{"compound": "CaC2-I", "system": "+1.5% uniaxial strain along [110]", "method": "HSE06", "computed bandgap energy [eV]": 2.52}
{"compound": "MgB2C2", "space_group": "P-3m1", "method": "HSE06", "computed bandgap energy [eV]": 2.97}
{"compound": "CsO", "space_group": "Immm", "system": "+1.2% biaxial strain in the (001) plane", "method": "PBEsol", "computed bandgap energy [eV]": 1.67}
{"compound": "Al2GaN3", "space_group": "I4/mmm", "system": "-1.5% biaxial strain in the (100) plane", "method": "PBE0@PBE", "computed bandgap energy [eV]": 4.89, "measured": "Al2GaN3 (alloy, P63mc): band gap = 4.87 eV (film, optical transmittance and reflectance)"}
{"compound": "LiRbO", "space_group": "P4/nmm", "method": "GW (G₀W₀@PBE)", "computed bandgap energy [eV]": 2.16}
{"compound": "AgIrMoW", "space_group": "Pmm2", "method": "rVV10", "computed bandgap energy [eV]": 0.00}
{"compound": "antifluorite Na2Se", "space_group": "Fm-3m", "system": "-3% uniaxial strain along [001]", "method": "HSE06+D3(BJ)", "computed bandgap energy [eV]": 3.03}
{"compound": "zincblende BN", "system": "+1.5% uniaxial strain along [110]", "method": "GW (G₀W₀@PBE)", "computed bandgap energy [eV]": 5.82, "measured": "unstrained BN (cubic, F-43m): band gap = 6.0 eV (uncertainty 0.5 eV, X-ray emission spectra)"}
{"compound": "rock-salt SrSe", "space_group": "Fm-3m", "system": "at 6 GPa", "method": "GW (G₀W₀@PBE)", "computed bandgap energy [eV]": 3.13, "measured": "SrSe (NaCl type, Fm-3m) at ambient pressure: optical gap = 3.73 eV (300 K, absorption edge)"}
{"compound": "LiRbSe", "space_group": "P4/nmm", "method": "PBEsol0", "computed bandgap energy [eV]": 4.04}
{"compound": "InAlP2", "space_group": "P3m1", "method": "B3LYP", "computed bandgap energy [eV]": 2.75, "measured": "Al0.5In0.5P (alloy, F-43m): smallest direct gap = 2.61 eV (film, 6e+17 carriers per cm³, p-type cladding layer in laser structure, photoreflectance)"}
{"compound": "fluorite CdF2", "space_group": "Fm-3m", "method": "GW (G₀W₀@PBE)", "computed bandgap energy [eV]": 5.42, "measured": "band gap = 8.0 eV (approximate)"}
{"compound": "AuCuGe2", "space_group": "P-3m1", "method": "RPBE", "computed bandgap energy [eV]": 0.00}
{"compound": "GaAl2P2As", "space_group": "P3m1", "system": "+1% biaxial strain in the (0001) plane", "method": "PBE0", "computed bandgap energy [eV]": 2.88}
{"compound": "LaRbS2", "space_group": "R-3m", "system": "on the lattice of KLaS2", "method": "LDA", "computed bandgap energy [eV]": 2.30, "measured": "LaRbS2 (R-3m): band gap = 3.84 eV (doped, band edge in photoluminescence excitation)"}
{"compound": "WC-type MoP", "system": "+4.5% biaxial strain in the (10-10) plane", "method": "PBEsol", "computed bandgap energy [eV]": 0.00, "measured": "unstrained MoP (P-6m2): band gap = 0 eV (a metal, no gap)"}